DFT results

rock-salt InN (space group No. 225)
functional: PET-MAD-S 1.6 (machine-learned potential)
bulk modulus B: 187 GPa
experiment: bulk modulus 170 GPa

stannite-type Cu2CdSnSe4
functional: PBEsol
calculated band gap E_g: 0.0 eV
experiment: band gap 0.96 eV

CeNi2Ge2 (space group I4/mmm)
functional: AM05
remark: doubtful
density of states within about 0.2 eV of the Fermi energy: 1.382 states/eV per atom

WNi2Al (space group Fm-3m)
functional: PBEsol
density of states within about 0.2 eV of the Fermi energy: 0.649 states/eV per atom

CdZn5S4Se2 (space group P3m1), +1.6% uniaxial strain along [1-100]
functional: PBE
mean transverse normal strain: -0.453 %

Ti3SiO4 (space group Imm2)
functional: PBEsol
density: 4.792 g/cm3
mean nearest-neighbour distance: 2.076 Å
cell parameter a: 2.739 Å
cell parameter along the b axis: 11.85 Å
length of lattice vector c: 5.034 Å
mean Si-site bond distance (CN = 4): 2.235 Å

B2AsSb (space group No. 160)
functional: PBE
volume per atom: 16 A^3/atom

Na2VO3 (space group No. 36)
functional: r2SCAN0
net magnetic moment μ: 0.2 μ_B/atom